First-principles data

MgEu2Ga2 (space group P4/mbm) / PBE+U / net spin moment: 3.08 μ_B/atom
monoclinic MnSiN2 (space group Cm), -4.5% uniaxial strain parallel to [001] / r²SCAN / net spin moment: 0.00 μ_B/atom
VMnB4 (space group Pmmm), +2.4% biaxial strain in the (100) plane / LDA / net spin moment: 0.26 μ_B/atom
rhombohedral CrFeO3 (space group R3c), under biaxial strain of -1% in the (0001) plane / LDA+U / net spin moment: 0.00 μ_B/atom
FeCoNi (space group I4mm), at 8 GPa / PBE / net spin moment: 1.60 μ_B/atom [measured: Fe0.333Co0.333Ni0.333 (alloy, Fm-3m) at ambient pressure: saturation moment per atom = 1.702 μB (5 K, SQUID magnetometry)]
tetragonal SrBaRu2O6 (space group P4/mmm), under biaxial strain of -1.5% in the (001) plane / PBEsol / net spin moment: 0.30 μ_B/atom
trigonal VSSe (space group P3m1), under biaxial strain of +2% in the (0001) plane / PBE+D3(BJ) / net spin moment: 0.27 μ_B/atom
cubic perovskite BaCrO3 (space group Pm-3m) / PBE (remark: not the ground state) / net spin moment: 0.40 μ_B/atom